1. zinc-blende CdO, +2% (110) biaxial strain, out-of-plane dimension fixed: LDA (remark: without LO-TO splitting) maximum zone-center phonon frequency (no LO-TO splitting) 330 cm^-1; vs experiment: unstrained CdO (rocksalt, Fm-3m): highest zone-centre phonon 262 cm⁻¹ (infrared measurements)
2. cubic perovskite KSnI3 (Pm-3m, #221), pressurized to 4 GPa: LDA (remark: doubtful: the k-mesh, or the interpolation on it, may be too coarse; without LO-TO splitting) maximum zone-center phonon frequency (no LO-TO splitting) 126 cm^-1
3. monoclinic In3PAsSb (Cm, #8): PET-MAD-S 1.6+D3(BJ) (machine-learned potential) (remark: without LO-TO splitting) maximum zone-center phonon frequency (no LO-TO splitting) 310 cm^-1
4. rhombohedral Zn2SeTe (R3m, #160), (0001) plane strained biaxially by +1%: Stillinger-Weber (force field) (remark: without LO-TO splitting) maximum zone-center phonon frequency (no LO-TO splitting) 310 cm^-1
5. hexagonal Ti3Al (P63/mmc, #194), (0001) plane strained biaxially by -1.5%: EAM (force field) (remark: without LO-TO splitting) maximum zone-center phonon frequency (no LO-TO splitting) 404 cm^-1
6. ZrSi (F-43m), at 12 GPa: GGA-PBEsol (remark: without LO-TO splitting) maximum zone-center phonon frequency (no LO-TO splitting) 372 cm^-1
7. CaZrO3 (P4mm): AM05 (remark: without LO-TO splitting) maximum zone-center phonon frequency (no LO-TO splitting) 591 cm^-1
8. Cs2AgInCl6 double perovskite (Fm-3m, #225), pressurized to 1.5 GPa: GGA-PBE (remark: without LO-TO splitting) maximum zone-center phonon frequency (no LO-TO splitting) 276 cm^-1; vs experiment: Cs2AgInCl6 (Fm-3m) at ambient pressure: highest zone-centre phonon 298 cm⁻¹ (powder, Raman spectroscopy)
9. B2 AuZn (Pm-3m), +4.5% shear strain between [001] and [110]: GGA-PBE (remark: without LO-TO splitting) maximum zone-center phonon frequency (no LO-TO splitting) 149 cm^-1
10. tetragonal Cs2BrI (P4/mmm, #123): GGA-PBE (remark: without LO-TO splitting) maximum zone-center phonon frequency (no LO-TO splitting) 73 cm^-1
11. trigonal SrCeO3 (P3m1, #156), (0001) plane strained biaxially by +2.4%: GGA-PBE (remark: without LO-TO splitting) maximum zone-center phonon frequency (no LO-TO splitting) 496 cm^-1
12. trigonal MgHgSeTe (P3m1, #156), lattice parameters set to CdHgSeTe values: PET-MAD-S 1.6 (machine-learned potential) (remark: without LO-TO splitting) maximum zone-center phonon frequency (no LO-TO splitting) 271 cm^-1
13. hexagonal PbHCl (P63/mmc, #194): PET-OMAD-S (machine-learned potential) (remark: without LO-TO splitting) maximum zone-center phonon frequency (no LO-TO splitting) 785 cm^-1
14. rhombohedral TlBiS2 (R-3m, #166), [11-20] axis strained uniaxially by -3.6%: GGA-PBEsol (remark: without LO-TO splitting) maximum zone-center phonon frequency (no LO-TO splitting) 242 cm^-1
15. tetragonal PbTiO3: GGA-PBE (remark: without LO-TO splitting) maximum zone-center phonon frequency (no LO-TO splitting) 750 cm^-1; vs experiment: highest zone-centre phonon 626.8 cm⁻¹ (tetragonal perovskite, ceramic, 300 K, unpolarised Raman)
16. rhombohedral KBe2BO3Cl2 (R32, #155): SevenNet-l3i5 (machine-learned potential) (remark: without LO-TO splitting) maximum zone-center phonon frequency (no LO-TO splitting) 1242 cm^-1